Computed values

Calculations on As substituting for Si in orthorhombic MgSiN2 (Pna21) (1 in 8) with hybrid DFT (HSE06) yield a calculated maximum bandgap in the neighbourhood of the Fermi energy of 2.661 eV, a calculated gap between the highest occupied and lowest unoccupied levels of 1.489 eV, a total spin moment ms of the cell of 1 Bohr magnetons and a largest on-site spin moment of 0.286 Bohr magnetons. Measurements on undoped MgSiN2 (wurtzite-type superstructure, orthorhombic, Pna21) find a band gap of 5.6 eV (powder, X-ray absorption and emission spectroscopy).
Calculations on trigonal W₃MoS₃Se₅ (P3m1) with DFT-LDA yield a calculated maximum bandgap in the neighbourhood of the Fermi energy of 0.491 eV and a calculated gap between the highest occupied and lowest unoccupied levels of 0.491 eV.
With hybrid DFT (HSE06), we obtain for a neutral In vacancy (next to 4 P) in In2Ga6P7As (Cm) (32-atom cell) a calculated maximum bandgap in the neighbourhood of the Fermi energy of 1.501 eV and a calculated gap between the highest occupied and lowest unoccupied levels of 0.000 eV.
Calculations on orthorhombic MgCd₃S₂Se₂ (Amm2) with DD-RSH-CAM yield a calculated maximum bandgap in the neighbourhood of the Fermi energy of 2.709 eV and a calculated gap between the highest occupied and lowest unoccupied levels of 2.709 eV.
With DD-r2SCANH+SOC, we obtain for monoclinic BeCd₄Te₅ (Cm) a calculated maximum bandgap in the neighbourhood of the Fermi energy of 1.894 eV and a calculated gap between the highest occupied and lowest unoccupied levels of 1.894 eV.
Calculations on the neutral Sc vacancy (site 2 of 2) in monoclinic Sc₃InAl₂N₆ (C2/m) (36-site supercell) with DD-RSH-CAM yield a calculated maximum bandgap in the neighbourhood of the Fermi energy of 1.413 eV, a calculated gap between the highest occupied and lowest unoccupied levels of 0.000 eV, a total spin moment ms of the cell of 3 Bohr magnetons and a largest on-site spin moment of 0.593 Bohr magnetons.
Calculations on monoclinic HgN₂ (C2/m) with DFT (PBEsol) yield a calculated maximum bandgap in the neighbourhood of the Fermi energy of 0.637 eV and a calculated gap between the highest occupied and lowest unoccupied levels of 0.637 eV.
With DFT-LDA, we obtain for a Pb substitutional on In (site 2 of 2) in rhombohedral In₂GaP₃ (R3) (substituted fraction x = 1/16) a calculated maximum bandgap in the neighbourhood of the Fermi energy of 0.372 eV and a calculated gap between the highest occupied and lowest unoccupied levels of 0.000 eV.
With DFT-LDA, we obtain for a Hg substitutional on Ga (site 2 of 2) in triclinic MnGa₂S₂Se₂ (P1) (substituted fraction x = 1/10) a calculated maximum bandgap in the neighbourhood of the Fermi energy of 0.703 eV and a calculated gap between the highest occupied and lowest unoccupied levels of 0.000 eV.
Calculations on Sb substituting for As (site 3 of 4) in In2Al5P3As4 (R3m) (1 in 12) with HSE12s yield a calculated maximum bandgap in the neighbourhood of the Fermi energy of 1.868 eV and a calculated gap between the highest occupied and lowest unoccupied levels of 1.868 eV.
With hybrid DFT (HSE06), we obtain for a neutral Te vacancy (site 1 of 3) in Pb2Sn2SeTe3 (P1) (32-atom cell) a calculated maximum bandgap in the neighbourhood of the Fermi energy of 0.260 eV and a calculated gap between the highest occupied and lowest unoccupied levels of 0.260 eV.
Calculations on a Ga substitutional on Sn in monoclinic ZrSn₂PtS₈ (C2/m) (substituted fraction x = 1/4) with hybrid DFT (HSE06) yield a calculated maximum bandgap in the neighbourhood of the Fermi energy of 1.335 eV and a calculated gap between the highest occupied and lowest unoccupied levels of 0.000 eV.
Calculations on an Al substitutional on Zn in orthorhombic Sr₂ZnSb₂ (Cmc2₁) (substituted fraction x = 1/6) with hybrid DFT (HSE06) yield a calculated maximum bandgap in the neighbourhood of the Fermi energy of 0.813 eV and a calculated gap between the highest occupied and lowest unoccupied levels of 0.000 eV.
Calculations on a Br substitutional on S in orthorhombic Cd₃STe₂ (Imm2) (substituted fraction x = 1/5) with hybrid DFT (HSE06) yield a calculated maximum bandgap in the neighbourhood of the Fermi energy of 1.321 eV and a calculated gap between the highest occupied and lowest unoccupied levels of 0.000 eV.
With hybrid DFT (HSE06), we obtain for a S substitutional on O (4-fold site) in monoclinic Ba₂CaMoO₆ (C2/m) (substituted fraction x = 1/18) a calculated maximum bandgap in the neighbourhood of the Fermi energy of 2.635 eV and a calculated gap between the highest occupied and lowest unoccupied levels of 2.635 eV.
With HSE12, we obtain for Cd2SnO4 (Pbam) a calculated maximum bandgap in the neighbourhood of the Fermi energy of 2.600 eV and a calculated gap between the highest occupied and lowest unoccupied levels of 2.600 eV.
Calculations on the neutral Zn vacancy (next to 1 S and 3 Se) in trigonal CdZn₃S₃Se (P3m1) (32-site supercell) with LAK yield a calculated maximum bandgap in the neighbourhood of the Fermi energy of 2.271 eV and a calculated gap between the highest occupied and lowest unoccupied levels of 0.000 eV.
Calculations on Gd substituting for Mo in MoO3-II (P21/m) (1 in 8) with rVV10 yield a calculated maximum bandgap in the neighbourhood of the Fermi energy of 1.132 eV and a calculated gap between the highest occupied and lowest unoccupied levels of 0.591 eV. In the lab, undoped MoO3 (orthorhombic alpha-MoO3, Pnma) shows a band gap of 3.2 eV.
With hybrid DFT (HSE06), we obtain for a Bi substitutional on Ge (9-fold site) in triclinic Ta₄Pt₅Ge₅ (P1) (substituted fraction x = 1/10) a calculated maximum bandgap in the neighbourhood of the Fermi energy of 1.571 eV and a calculated gap between the highest occupied and lowest unoccupied levels of 0.000 eV.
With hybrid DFT (HSE06), we obtain for the neutral Se vacancy in tetragonal K₅CoSeO₂ (P4/mmm) (36-site supercell) a calculated maximum bandgap in the neighbourhood of the Fermi energy of 1.333 eV, a calculated gap between the highest occupied and lowest unoccupied levels of 0.426 eV, a total spin moment ms of the cell of 8 Bohr magnetons and a largest on-site spin moment of 1.868 Bohr magnetons.
Calculations on a Ge substitutional on C (3-fold site) in monoclinic CsC₂N₅ (C2/c) (dopant: Ge, 6.25%) with ωB97X yield a calculated maximum bandgap in the neighbourhood of the Fermi energy of 8.338 eV and a calculated gap between the highest occupied and lowest unoccupied levels of 8.338 eV.
With hybrid DFT (HSE06), we obtain for Se substituting for Br (site 1 of 2) in Sc7CoBr12 (R-3) (8.33% Se) (remark: doubtful) a calculated maximum bandgap in the neighbourhood of the Fermi energy of 0.731 eV.
With r2SCAN0, we obtain for Ta substituting for Ti (site 2 of 3) in Li2Ti6O13 (C2/m) (1 in 12) a calculated maximum bandgap in the neighbourhood of the Fermi energy of 4.029 eV, a calculated gap between the highest occupied and lowest unoccupied levels of 1.502 eV, a total spin moment ms of the cell of 1 Bohr magnetons and a largest on-site spin moment of 0.394 Bohr magnetons. In the lab, undoped Li2Ti6O13 (C2/m) shows a band gap of 3.52 eV (powder).
With DD-RSH-CAM, we obtain for neutral Cd on the Zn site (site 3 of 5) in trigonal Mg₂CdZn₅O₈ (P3m1) (64-site supercell) a calculated maximum bandgap in the neighbourhood of the Fermi energy of 2.834 eV and a calculated gap between the highest occupied and lowest unoccupied levels of 2.834 eV.